First-principles data

crystal	space group	case	theory	remark	result	expt.
LuAuO2	R-3m	-	DFT (PBE)	-	formation energy per atom -2.19 eV/atom	-
Hf2Ni2P	Cmcm	-	r2SCAN meta-GGA	-	magnetization M 0.09 μB/atom	-
orthorhombic NaClO4	Cmcm	-	HSE06 hybrid DFT	-	calculated E_g (direct) 8.23 eV	-
Sc16Ge7Si6	P2/m	-	r2SCAN meta-GGA	the magnetic order is undecided	magnetization M 0.14 μB/atom	-
Sc3Co4Al	I4/mmm	-	r2SCAN meta-GGA	-	formation energy per atom -0.33 eV/atom	-
Cu3Ir4O12	Im-3	-	r2SCAN meta-GGA	-	mean atomic volume 10.5 Å3/atom	-
TaNiAs2	Pnma	-	r2SCAN meta-GGA	-	magnetization M 0.00 μB/atom	-
UIrSi	Pnma	-	r2SCAN meta-GGA	-	mass per unit volume 14.00 g/cc; energy of cohesion 6.59 eV/atom; density of states at the Fermi level 0.69 per eV per atom	-
RbCoGe2O6	Cmcm	-	r2SCAN+rVV10	-	bulk modulus B 79 GPa	-
LuPdAl	P63/mmc	-	r2SCAN meta-GGA	-	calculated electronic band gap 0.00 eV	-
Zr10Pb3Bi3	P-62m	-	r2SCAN meta-GGA	-	mean atomic volume 23.7 Å3/atom	-
V3ReB4	Pmm2	-	r2SCAN meta-GGA	-	bulk modulus B 314 GPa	-
LiCaBi	P-62m	-	a calculation of effective masses (r2SCAN on HSE06's structure, without spin-orbit coupling)	-	electron effective mass in the lightest direction 0.10 m₀; largest principal value of the conduction-band effective mass tensor 0.66 m₀; electron density-of-states effective mass 0.30 m₀; energy separation to the next conduction band at the CBM 0.60 eV; minimum energy separation to the next conduction band for states near the CBM 0.53 eV; average hole effective mass 0.46 m₀	-
Ca2CoRuO6	R-3	element: Co	PBEsol+U+V (U and V by linear response)	-	PBEsol+U+V max. site moment 1.53 μB	-
GdAg2	I4/mmm	-	DFT (PBE)	-	formation energy per atom -0.30 eV/atom	-
KNaAl2S4	I-4	-	DD-r2SCANH	-	calculated electronic band gap 5.82 eV	-
Ti2Nb4Al4C9	R-3m	-	r2SCAN meta-GGA	-	formation energy per atom -0.52 eV/atom	-
KHS	P21/m	-	r2SCAN meta-GGA	-	formation energy per atom -0.91 eV/atom	KHS (R-3m): formation enthalpy -264.3 kJ/mol (298.15 K)
FrPbI3	Pnma	-	r2SCAN+rVV10	-	mass per unit volume 5.63 g/cc; energy relative to competing phases 24 meV atom⁻¹	-
TiNbN2	I41/amd	-	r2SCAN meta-GGA	-	mass per unit volume 6.91 g/cc; energy relative to competing phases 108 meV atom⁻¹; energy of cohesion 6.71 eV/atom; density of states at the Fermi level 0.44 per eV per atom	-
Ti2AgAl	P4/mmm	-	optB86b-vdW	-	mass per unit volume 5.90 g/cc; energy relative to competing phases 68 meV atom⁻¹; density of states at the Fermi level 1.18 per eV per atom	-
ScRe	Pm-3m	-	r2SCAN meta-GGA	-	formation energy per atom 0.23 eV/atom	-
TiVGaN	P-3m1	-	r2SCAN meta-GGA	-	G-modulus 121 GPa; Young's modulus of elasticity 298 GPa	-
EuCu2Sb2	P4/nmm	-	r2SCAN meta-GGA	-	magnetization M 0.00 μB/atom	-
MgNiMn3O8	Cm	-	DFT (PBE)	-	formation energy per atom -1.71 eV/atom	-
Hf2NSe2	P-3m1	-	r2SCAN+rVV10	-	magnetization M 0.00 μB/atom	-
Na(ClO4)He4	F-43m	-	DD-r2SCANH	-	calculated electronic band gap 13.48 eV	-
ZnIn2S4	R-3m	treated as non-magnetic	r2SCAN+rVV10	-	mass per unit volume 4.31 g/cc; energy of cohesion 3.48 eV/atom; density of states at the Fermi level 0.077 per eV per atom	ZnIn2S4 ((III)a layered polytype, R3m): density 4.38 g/cm³
LuPO4	P6422	-	DFT (PBE)	-	formation energy per atom -2.92 eV/atom	LuPO4 (I41/amd): formation enthalpy -1956 kJ/mol (powder, 298.15 K, oxide-melt solution calorimetry)
LuCuP2Se6	P31c	-	r2SCAN+rVV10	-	magnetization M 0.00 μB/atom	-
BaAg2Te2	I4/mmm	-	HSEsol	-	formation energy per atom -0.92 eV/atom	-
NiSeO3·H2O	Ama2	-	r2SCAN+U	-	formation energy per atom -1.10 eV/atom	-